[vdW-DF] hexagonal RuTiC (space group P6̄2m) (remark: doubtful: it includes the strain energy of another functional's geometry): formation energy = -0.30 eV/atom
[PBE] orthorhombic SiO₂ (space group Pna2₁), -3% uniaxial strain along [001]: energy relative to the unstrained cell = 3.385 meV/atom, uniaxial stress, positive in tension = -1.983 GPa
[LDA] monoclinic Cu₄AgRh (space group Cm) (remark: doubtful: it includes the strain energy of another functional's geometry): formation energy = 0.16 eV/atom
[PBEsol] monoclinic FePdCo₂ (space group P2₁/m), -0.75% biaxial strain in the (001) plane: lattice constant a = 5.120 Å, lattice constant b = 2.574 Å, lattice constant c = 7.570 Å, density = 9.886 g/cm³, mean distance to the nearest neighbour = 2.465 Å, shortest distance from Fe to its first shell of neighbours = 2.446 Å
[SevenNet-0 (machine-learned potential)] monoclinic ZnCd₂CuO₄ (space group Pm) (remark: without LO-TO splitting): highest zone-center phonon = 489 cm-1
[PBEsol] trigonal InY₂N₃ (space group P3̄m1): lowest optical phonon at the zone centre (negative if imaginary) = 96.33 cm⁻¹, mean electronic relative permittivity = 9.157
[PBEsol] trigonal CdMnPI (space group P3m1) (remark: doubtful: it includes the strain energy of another functional's geometry): formation energy = -0.04 eV/atom
[PBEsol] tetragonal ordered MgSn₀.₅Si₀.₅As₂ (space group I4̄), -3% biaxial strain in the (110) plane: volume = 24.6 Å³/atom
[optB88-vdW] tetragonal SnS₂ (space group I4̄2d) (remark: doubtful: it relaxed to a cell whose proportions differ from the given one's by over 8%): lowest optical phonon at the zone centre (negative if imaginary) = 64.40 cm⁻¹
[LAK] Ba3HfZrO7 (space group I4mm) (remark: doubtful: it includes the strain energy of another functional's geometry): formation energy = -3.54 eV/atom
[PBE] Ag7In3 (space group P3m1), +0.8% uniaxial strain along [0001] (remark: doubtful: the k-mesh, or the interpolation on it, may be too coarse): lattice constant a = 3.046 Å, lattice constant c = 25.34 Å, density = 8.966 g/cm³, mean distance to the nearest neighbour = 2.968 Å, shortest distance from In to its first shell of neighbours = 3.046 Å, longest distance from In to its first shell of neighbours = 3.783 Å
[rev-vdW-DF2] zinc-blende GaAs (space group F-43m), +2% biaxial strain in the (001) plane: volume = 23.9 Å³/atom [experiment: unstrained GaAs (F-43m): volume 22.59 Å³/atom (diffraction)]
[rVV10] orthorhombic ordered W₀.₇₅Mo₀.₂₅Se₂ (space group Imm2), +3% uniaxial strain along [001], other dimensions held: mean distance to the nearest neighbour = 2.577 Å, shortest distance from W to its first shell of neighbours = 2.577 Å, longest distance from W to its first shell of neighbours = 2.599 Å
[HSE06] cubic BP: calculated band gap = 2.15 eV [experiment: band gap 2.0 eV (zinc blende)]
[PBE+D3(BJ)] trigonal Sn₃S₅Se (space group P3m1), at 0.5 GPa: lattice constant a = 3.689 Å, lattice constant c = 17.28 Å, density = 4.855 g/cm³, mean distance to the nearest neighbour = 2.598 Å, shortest distance from Sn to its first shell of neighbours = 2.585 Å, longest distance from Sn to its first shell of neighbours = 2.684 Å
[PET-OMAD-S (machine-learned potential)] GeSc4Te7 (space group P-3m1) (remark: doubtful: it includes the strain energy of another functional's geometry): formation energy = -0.99 eV/atom
[PET-MAD-S 1.6 (machine-learned potential)] NaAgClI (space group P4/mmm): volume = 26.6 Å³/atom
[LDA] rhombohedral AlLiO₂ (space group R3̄m) (remark: doubtful: the cell is unstable against strain in DFT): elastic constant C11 = 307.6 GPa, elastic constant C12 = 78.04 GPa, elastic constant C13 = 36.93 GPa, elastic constant C33 = 447.1 GPa, elastic constant C44 = -42.95 GPa
[PBEsol] Na3CuO3 (space group P42/mnm) (remark: doubtful): calculated smallest direct gap = 1.181 eV
[MACE-MPA-0 (machine-learned potential)] CrNbN2 (space group R-3m): volume = 9.7 Å³/atom
[PBE] Li2Sn2O5 (space group Ccc2): formation energy = -1.63 eV/atom
[MACE-MPA-0 (machine-learned potential)] TaNbP2 (space group Imm2): volume = 15.5 Å³/atom
[SevenNet-l3i5 (machine-learned potential)] monoclinic InPtRuSb (space group Cm), +2.4% biaxial strain in the (001) plane, other dimensions held: energy relative to the unstrained cell = 17.79 meV/atom, mean in-plane stress, positive in tension = 5.691 GPa
[vdW-DF-cx] hexagonal Rb₂Te (space group P6₃/mmc), at 4.5 GPa: calculated smallest direct gap = 2.118 eV
[LAK] hexagonal GaNaSe₂ (space group P6̄m2), on the lattice of InGaSe2: calculated band gap = 0.00 eV
[PBE+U] Cu4Co6SO12 (space group Fmm2): volume = 13.8 Å³/atom
[PBEsol] orthorhombic NbTa₂PS₁₀ (space group Pmm2), at 0.5 GPa (remark: doubtful: the cell's symmetry or starting geometry may have kept it from a lower structure): longest distance from Ta to its first shell of neighbours = 2.660 Å, change in volume = -0.712 %
[PBEsol+D3] Li6MgF8 (space group Fm-3m), -2% biaxial strain in the (110) plane: electron effective mass = 0.73 m_e
[PBEsol] W6Ag (space group Fmmm), -0.8% biaxial strain in the (100) plane: density of states within about 0.2 eV of the Fermi level = 0.509 states/eV per atom, mean in-plane stress, positive in tension = -3.213 GPa
[SevenNet-0 (machine-learned potential)] tetragonal PdRu (space group P4/mmm) (remark: doubtful: it relaxed to a cell whose proportions differ from the given one's by over 8%): volume = 14.7 Å³/atom
[r²SCAN] hexagonal Pd₆GeSi₂ (space group P6̄2m), +0.5% uniaxial strain along [11-20]: lattice constant a = 6.546 Å, lattice constant c = 3.510 Å, density = 9.752 g/cm³, mean distance to the nearest neighbour = 2.478 Å, shortest distance from Ge to its first shell of neighbours = 2.507 Å, longest distance from Ge to its first shell of neighbours = 2.604 Å
[r2SCAN+D3(BJ)] orthorhombic ordered Sn₀.₅Si₀.₅O₂ (space group Cmmm), +5.4% shear strain between [100] and [001] (remark: doubtful: it includes the strain energy of another functional's geometry): energy relative to the unstrained cell = 18.41 meV/atom